DFT results

SrLaAl3O7 [#35] was studied in MPB, on r2SCAN with the gap of HSE06, where its shortest wavelength at which a waveguide's dispersion is anomalous equals 623 nm.
Within r2SCAN, Ni3AlO6 [#164] is found to have a mean ε2 of the transitions between bands from 800 to 2500 nm of 4.5, a mean absorption of a small sphere in water from 700 to 1350 nm of 5.4 μm² per μm³ and a mean absorption of a small sphere in water from 400 to 700 nm of 13.0 μm² per μm³.
CaPt3Ge [#129] was studied in r2SCAN+rVV10, where its shear modulus equals 62 GPa and its Young's modulus equals 165 GPa.
Within r2SCAN, Pr2Co15Al2 [#166] is found to have a volume of 13.3 Å³/atom.
Within r2SCAN, WCo3 [P-6m2] is found to have a net magnetic moment of 0.00 μB/atom.
Within HSE06, without spin-orbit coupling, NaAlP2S6 [#163] (wavelength: 213, thickness: 1000, diameter: 30, bias: 2, gap: HSE06, bands: semilocal) is found to have a calculated band gap in the photodiode of 3.61 eV.
Within r2SCAN, Er2GaTe [#12] (remark: 4f moments left out) is found to have a net magnetic moment of 0.00 μB/atom.
GaSiO3 [#1] (temperature: 300) was studied in Boltzmann equation in r2SCAN, where its mean lattice thermal conductivity in r2SCAN at 300 K equals 1.06 W/(m K), its lattice thermal conductivity in its worst direction at 300 K by the Boltzmann equation in r2SCAN equals 0.72 W/(m K), its ratio of the best direction's lattice thermal conductivity to the worst's at 300 K by the Boltzmann equation in r2SCAN equals 2.05, its mean width of the phonons, as a share of their frequency, at 300 K by the Boltzmann equation in r2SCAN equals 5.61 % and its share of the lattice thermal conductivity that is tunnelling between modes at 300 K by the Boltzmann equation in r2SCAN equals 46.95 %.
HfV2O6 [#12] (start: r²SCAN) was studied in G₀W₀@r2SCAN, where its band gap by G0W0 from r2SCAN equals 1.99 eV, its least direct gap within one spin by G0W0 from r2SCAN equals 2.04 eV, its splitting of the conduction edge between the spins by G0W0 from r2SCAN equals 0.00 eV and its splitting of the valence edge between the spins by G0W0 from r2SCAN equals 0.00 eV.
Within r2SCANh, Sr3NbO6 [#14] (remark: the magnetic order is undecided) is found to have a net magnetic moment of 0.10 μB/atom.
Cu2MoO4 [#70] was studied in r2SCAN+U, where its volume equals 14.3 Å³/atom.
Y4Al4O11 [#1] was studied in the Bethe-Salpeter equation (on r2SCAN's bands), where its binding energy of the lowest singlet exciton by the Bethe-Salpeter equation equals 0.430 eV, its height of the lowest singlet exciton above the lowest triplet equals 696.9 meV, its best-polarised oscillator strength of the first bright exciton equals 2.5 per nm³, its total oscillator strength of the first bright exciton equals 0.84 per nm³, its separation of the lowest singlet from the first that isn't dark equals 0.000 meV and its height of the first bright exciton above the lowest singlet equals 0.000 meV.
Within r2SCAN, alpha-Al2O3 [R-3c] is found to have a lattice thermal conductivity in its best direction at 300 K by the Boltzmann equation in r2SCAN of 38.18 W/(m K).
In experiments on SrCdBi2 (I4/mmm), the density is 8.35 g/cm³ (SrZnBi2 type, single crystal, X-ray density, X-ray diffraction). SrCdBi2 [#139] was studied in r2SCAN+rVV10, where its density equals 8.29 g/cm³, its energy above competing phases equals -17 meV/atom, its cohesive energy equals 2.69 eV/atom and its states at Fermi level equals 0.19 per eV per atom.
Within r2SCAN, Ba2ScIrO6 [#225] is found to have a largest atomic moment of 0.82 μB, a magnetisation of 0.17 T, a size of the spin polarisation at Fermi level of 100 % and a lead of parallel spins over the best other order of 39 meV per magnetic atom.
Experimentally, U2RuGa8 (P4/mmm) has a volume of 18.53 Å³/atom (diffraction). Within r2SCAN, U2RuGa8 [#123] is found to have a volume of 18.6 Å³/atom.
Within DD-RSH-CAM with spin-orbit coupling, sulvanite Cu3NbTe4 [#215] is found to have a calculated excess of the least direct gap over the band gap by DD-RSH-CAM of 0.62 eV.
Within r2SCANh, CsSrSiO3(OH) [P21] is found to have a volume of 17.9 Å³/atom.
In the lab, CsErZnSe3 (Cmcm) shows a density of 5.66 g/cm³ (orthorhombic, 153 K, X-ray density from lattice parameters). CsErZnSe3 [Cmcm] was studied in HSEsol, where its density equals 5.76 g/cm³ and its energy above competing phases equals -31 meV/atom.
Within r2SCAN0, spinel CdAl2O4 is found to have a calculated least direct gap of 5.72 eV, a density of 5.31 g/cm³ and an energy above competing phases of 26 meV/atom.
Within r2SCAN, Hf2Cr2C3 [#12] is found to have a largest atomic moment of 1.23 μB, a magnetisation of 0.00 T, a size of the spin polarisation at Fermi level of 0.00 % and a lead of parallel spins over the best other order of -31 meV per magnetic atom.
Within r2SCAN, ZrTe2 [#164] is found to have a root-mean-square Fermi velocity of 5.23 10⁵ m/s, a plasma frequency along a of 2.92 eV, a plasma frequency along b of 2.92 eV and a plasma frequency along c of 1.71 eV.
GaPSe2S2 [#14] was studied in an optimally tuned hybrid (PBE-based), where its tuned share of exact exchange at short range equals 33.6 % and its spread of the Wannier function that it's tuned on equals 2.28 Å².
Within r2SCAN+rVV10, ordered CdSe0.75S0.25 [#25] is found to have a density of 5.42 g/cm³, an energy above competing phases of 4 meV/atom and a cohesive energy of 2.80 eV/atom.
NdFe4Sb12 skutterudite was studied in r2SCAN, where its volume equals 22.7 Å³/atom.
Chevrel-phase NdMo6S8 was studied in r2SCAN+rVV10, from the Fermi surface, where its mean plasma frequency equals 1.49 eV.
Ba3SiO5 [#140] was studied in HSE06, where its calculated least direct gap equals 5.04 eV.
Within r2SCAN, the (0001) surface of Mn3Pt [P63/mmc] is found to have a surface energy of 1.62 J/m2.
Within r2SCAN, Ni7InAs2 [#139] is found to have a density of 8.66 g/cm³, an energy above competing phases of 23 meV/atom, a cohesive energy of 4.24 eV/atom and a states at Fermi level of 0.53 per eV per atom.
Within a model fitted to full electron-phonon transport (PBEsol, on bands fitted to HSE06's), CsRbO2 [P-62m] is found to have a best power factor with electrons, as a mean over directions, by a model fitted to full matrix elements of 1.2 μW/(cm K²).
Within r2SCAN+rVV10, Cu2MgSiTe4 [#121] is found to have a calculated Kane energy of the transition across the least direct gap of 5.41 eV.
Within r2SCAN+U, CaFeTeO6 [#5] is found to have a formation energy of -1.82 eV/atom.